First-principles data

Q: What does r2SCAN+rVV10 give for tetragonal NiBa2F6 in I4/mmm?
A: The energy of formation is -3.61 eV per atom.

Q: What does r2SCAN+rVV10 give for Cs3Sb7 in R3m?
A: The energy of formation is -0.30 eV per atom.

Task: estimate the GGA-PBE result for CsMg4Bi3 in P4/mmm.
Answer: energy of formation -0.38 eV per atom

Q: What does r²SCAN give for rhombohedral Ta2SnCuSe4 in R3m?
A: The energy of formation is -0.60 eV per atom.

Q: What does r²SCAN give for tetragonal BeMoZr4Si2 in I4/mcm?
A: The energy of formation is -0.56 eV per atom.

Task: estimate the r²SCAN result for CdSb-type ZnAs.
Answer: energy of formation -0.20 eV per atom

Task: estimate the r²SCAN result for tetragonal ordered Hf0.5Ti0.5O2 in I41/amd.
Answer: energy of formation -3.46 eV per atom
When Hf0.5Ti0.5O2 (orthorhombic alpha-PbO2 type, disordered, Pbcn) is measured, the formation enthalpy is -3.513 eV/atom (powder, 298 K, oxide-melt solution calorimetry with tabulated oxide enthalpies).

Q: What does r²SCAN give for CaH(NH2) in P21/c?
A: The energy of formation is -0.64 eV per atom.